Li2Sn(OH)6·2H2O (P21/c): calculated and measured properties

Volume. Calculations give 7.78 Å³/atom with r2SCAN+rVV10 and 8.21 Å³/atom with r2SCAN. In the lab it is 8.04 Å³/atom (100 K, diffraction).